DFT results

Within DFT-HSE06, cubic ScTaMo₄ (F4̄3m) is found to have a calculated band gap of 0.00 eV.
Within DFT (LDA), tetragonal Cs₂HgSnTe₄ (I4̄2m) is found to have an elastic Debye temperature of 124.0 K.
Within DFT-PBEsol, B19 MoRh (Pmma) (uniaxial strain ε = +1.2% along [010]) is found to have a lowest optical phonon at the zone centre (negative if imaginary) of 79.61 cm⁻¹.
NaSbS2 (R3m) was studied in DFT-PBEsol, where its volume equals 22.8 Å³/atom. Measurements on NaSbS2 (P-1) find a volume of 23.95 Å³/atom (diffraction).